PBE gives TiNi2AuZn2 (space group P4mm) (-0.8% biaxial strain in the (100) plane) a D(E) averaged from about 0.2 eV below to about 0.2 eV above EF of 0.740 states/eV per atom and a ⟨σ∥⟩ (tension positive) of -0.579 GPa. r²SCAN predicts that CW (space group P63mc) (+2% (0001) biaxial strain, out-of-plane dimension fixed) has a D(E) averaged from about 0.2 eV below to about 0.2 eV above EF of 0.418 states/eV per atom and a ⟨σ∥⟩ (tension positive) of 9.269 GPa. r²SCAN predicts that Al2Ba3Si2 (space group Immm) (+3% biaxial strain parallel to (010)) has a D(E) averaged from about 0.2 eV below to about 0.2 eV above EF of 0.402 states/eV per atom. r2SCAN+rVV10 predicts that ReS2SnTe2 (space group P3m1) has a D(E) averaged from about 0.2 eV below to about 0.2 eV above EF of 0.716 states/eV per atom. PBEsol predicts that NbSi2Ti (space group Fm-3m) has a D(E) averaged from about 0.2 eV below to about 0.2 eV above EF of 1.032 states/eV per atom, a mean carrier speed at the Fermi energy of 3.405 10⁵ m/s, a polarization-averaged intraband plasma energy of 5.395 eV and an orientationally averaged ρλ figure of merit of 7.531 10⁻¹⁶ Ω m². PBEsol predicts that HfN5Nb2Ti2 (space group R-3m) (+1.2% [11-20] uniaxial strain) has a D(E) averaged from about 0.2 eV below to about 0.2 eV above EF of 0.360 states/eV per atom, an energy relative to the unstrained structure of 1.851 meV/atom and a uniaxial stress σ (positive in tension) of 4.723 GPa. r2SCAN+rVV10 gives CuGaNiPd (space group F-43m) a D(E) averaged from about 0.2 eV below to about 0.2 eV above EF of 0.528 states/eV per atom and a mean carrier speed at the Fermi energy of 5.670 10⁵ m/s. r²SCAN gives AgAu2In (space group F-43m) a D(E) averaged from about 0.2 eV below to about 0.2 eV above EF of 0.261 states/eV per atom and a mean carrier speed at the Fermi energy of 13.76 10⁵ m/s. PBEsol gives fcc Cu a D(E) averaged from about 0.2 eV below to about 0.2 eV above EF of 0.297 states/eV per atom, a mean carrier speed at the Fermi energy of 10.96 10⁵ m/s, a Hill shear modulus of 58.55 GPa, a Young's modulus E in the Hill approximation of 157.0 GPa, a c11 of 204.3 GPa and a c12 of 144.5 GPa. Measurements on it find a shear modulus of 46 GPa (298 K, annealed), a Young's modulus of 130 GPa (fcc), a C11 of 168.3 GPa (single crystal, 298 K) and a C12 of 124.9 GPa (0 K, adiabatic). GFN1-xTB (tight binding) predicts that Ge2Si (space group I4/mmm) (remark: doubtful: it relaxed to a cell whose proportions differ from the given one's by over 8%) has a D(E) averaged from about 0.2 eV below to about 0.2 eV above EF of 0.444 states/eV per atom, a mean carrier speed at the Fermi energy of 9.329 10⁵ m/s and a ΔE (vs. P3m1 phase) of 504.6 meV/atom. PBE predicts that ordered HgS0.5Te0.5 (space group P4/mmm) (remark: doubtful) has a D(E) averaged from about 0.2 eV below to about 0.2 eV above EF of 0.506 states/eV per atom. PBEsol predicts that CIn2NTi4 (space group P-3m1) (-3% [11-20] uniaxial strain) has a D(E) averaged from about 0.2 eV below to about 0.2 eV above EF of 0.419 states/eV per atom, an energy relative to the unstrained structure of 10.93 meV/atom and a uniaxial stress σ (positive in tension) of -8.161 GPa. r²SCAN predicts that CdSe2Sn (space group P4/mmm) has a D(E) averaged from about 0.2 eV below to about 0.2 eV above EF of 0.170 states/eV per atom. PBEsol predicts that FeNiPdPt (space group Pmmm) has a D(E) averaged from about 0.2 eV below to about 0.2 eV above EF of 0.886 states/eV per atom, a mean carrier speed at the Fermi energy of 3.210 10⁵ m/s, a spin polarization ratio near the Fermi energy of -53.87 % and a largest atomic spin magnetic moment of 3.123 μB. PBEsol predicts that Si6TaTiW (space group P2) (-1.5% [001] uniaxial strain) has a D(E) averaged from about 0.2 eV below to about 0.2 eV above EF of 0.343 states/eV per atom, an energy relative to the unstrained structure of 3.785 meV/atom and a uniaxial stress σ (positive in tension) of -5.763 GPa. r²SCAN predicts that ordered Sn0.5Ge0.5Pb3 (space group P-42m) (+0.75% biaxial strain parallel to (001)) has a D(E) averaged from about 0.2 eV below to about 0.2 eV above EF of 0.222 states/eV per atom, an energy relative to the unstrained structure of 0.537 meV/atom and a ⟨σ∥⟩ (tension positive) of 0.269 GPa. revPBE predicts that HfN3RuW (space group I4mm) has a D(E) averaged from about 0.2 eV below to about 0.2 eV above EF of 0.490 states/eV per atom. revTPSS gives Al3Cu4Ru3 (space group Pm) (pressure: 2.5 GPa) a D(E) averaged from about 0.2 eV below to about 0.2 eV above EF of 0.529 states/eV per atom. PBEsol gives Cl3FeRb (space group P63/mmc) (-1% biaxial strain parallel to (0001)) a D(E) averaged from about 0.2 eV below to about 0.2 eV above EF of 1.016 states/eV per atom, a spin polarization ratio near the Fermi energy of -100 %, a largest atomic spin magnetic moment of 3.462 μB, an energy relative to the unstrained structure of 0.968 meV/atom and a ⟨σ∥⟩ (tension positive) of -0.436 GPa. When unstrained Cl3FeRb (P63/mmc) is measured, the ordered moment is 2 μB (for Fe, 1.6 K, neutron powder diffraction). WC gives L10 FeNi (space group P4/mmm) (+0.5% biaxial strain parallel to (001)) a D(E) averaged from about 0.2 eV below to about 0.2 eV above EF of 0.652 states/eV per atom, a mean carrier speed at the Fermi energy of 4.426 10⁵ m/s, a spin polarization ratio near the Fermi energy of -43.84 % and a largest atomic spin magnetic moment of 2.622 μB. When unstrained Fe0.5Ni0.5 (alloy, Fm-3m) is measured, the ordered moment is 2.54 μB (single crystal, for Fe, 300 K, disordered, neutron scattering). r²SCAN predicts that NbO2 (space group I41/amd) (pressure: 3 GPa) has a D(E) averaged from about 0.2 eV below to about 0.2 eV above EF of 0.235 states/eV per atom. PBEsol predicts that CCrNbSi (space group R3m) (-2.4% (0001) biaxial strain, out-of-plane dimension fixed) has a D(E) averaged from about 0.2 eV below to about 0.2 eV above EF of 0.925 states/eV per atom, a mean carrier speed at the Fermi energy of 2.673 10⁵ m/s, a largest atomic spin magnetic moment of 0.001 μB, an energy relative to the unstrained structure of 19.85 meV/atom and a ⟨σ∥⟩ (tension positive) of -11.27 GPa. PBEsol predicts that CCrN3Ti3 (space group Cm) (-3% [001] uniaxial strain) has a D(E) averaged from about 0.2 eV below to about 0.2 eV above EF of 0.268 states/eV per atom, a spin polarization ratio near the Fermi energy of -46.51 %, a largest atomic spin magnetic moment of 1.495 μB, an energy relative to the unstrained structure of 12.52 meV/atom and a uniaxial stress σ (positive in tension) of -14.68 GPa. PBEsol predicts that ordered Sn0.125Si0.875 (space group P3m1) (using the GeSi7 cell parameters) has a D(E) averaged from about 0.2 eV below to about 0.2 eV above EF of 0.110 states/eV per atom.